{"formula": "ordered HfTe0.5Se0.5S", "case": "atomically thin sheet, in-plane strain: +1.5%, biaxial", "xc": "HSE06@PBE", "EA [eV]": 4.48}
{"formula": "cubic tin(II) telluride", "case": "biaxial ε_∥ = +1%, (001) plane", "xc": "LAK", "strain energy per atom [meV atom⁻¹]": 2.537, "mean biaxial stress (tension positive) [GPa]": 0.989}
{"formula": "niobium mononitride", "sg": "I41md", "xc": "PBE", "calculated band-gap energy [eV]": 0.32, "expt.": "NbN (Fm-3m): band gap 0 eV (a metal, no gap)"}
{"formula": "MoNi", "sg": "R-3m", "xc": "PET-OMat-S (machine-learned potential)", "remark": "without LO-TO splitting", "highest phonon wavenumber at q = 0 (without LO–TO splitting) [cm-1]": 219}
{"formula": "zinc-blende gallium(III) phosphide", "sg": "F-43m", "case": "ε_[110] = -1%, uniaxial", "xc": "GFN1-xTB (tight binding)", "lowest optical phonon frequency at Γ (imaginary shown as negative) [cm-1]": 300.6}
{"formula": "Hf2SnSiO8", "sg": "I-4m2", "case": "-4.5% biaxial strain in the (110) plane, other dimensions held", "xc": "PBE", "calculated band-gap energy [eV]": 4.42}
{"formula": "LuNi2B2Ge", "sg": "I4/mmm", "xc": "PBEsol", "volume per atom [Å^3/atom]": 12.6}
{"formula": "ordered ZrS1.5Se0.5", "case": "atomically thin sheet", "xc": "PBE", "heat of formation [eV per atom]": -1.53}
{"formula": "ordered Al0.125In0.125Ga0.75Sb0.75As0.25", "sg": "Imm2", "case": "ε_[010] = -1.6%, uniaxial", "xc": "r2SCAN", "volume per atom [Å^3/atom]": 28.0}
{"formula": "Hf2ZrTiS8", "sg": "Pmm2", "case": "at 4.5 GPa", "xc": "r2SCAN", "conduction-band effective mass [m0]": 0.22}
{"formula": "InGaAlAs3", "sg": "Cm", "case": "ε_[001] = -1%, uniaxial", "xc": "HSE06@PBE", "calculated lowest direct band-gap energy E_dir [eV]": 1.329}
{"formula": "MnGeO4", "sg": "Cmmm", "case": "on the lattice of MnSnO4", "xc": "r2SCAN", "remark": "doubtful", "density of states N(E) averaged over approximately E_F ± 0.2 eV [states/eV per atom]": 0.013}
{"formula": "ordered Hf0.25Zr0.75Si", "sg": "Pmma", "case": "in the unit cell of HfTi3Si4", "xc": "LDA", "⟨d_NN⟩ [angstrom]": 2.626, "average nearest-neighbor distance at the 12-coordinate Zr site [angstrom]": 2.751}
{"formula": "SrPbRu2O6", "sg": "I-42m", "xc": "vdW-DF-cx", "density of states N(E) averaged over approximately E_F ± 0.2 eV [states/eV per atom]": 0.611, "spin polarization around the Fermi energy [%]": -24.79, "highest spin magnetic moment among all atomic sites [μ_B]": 1.003}
{"formula": "MnWP2", "sg": "P-6m2", "case": "at 3 GPa", "xc": "SCAN", "density of states N(E) averaged over approximately E_F ± 0.4 eV [states/eV per atom]": 0.386, "highest spin magnetic moment among all atomic sites [μ_B]": 2.228}
{"formula": "beta-Ge3N4", "sg": "P63/m", "case": "+1% biaxial strain in the (0001) plane", "xc": "PBEsol", "conduction-band effective mass [m0]": 0.24}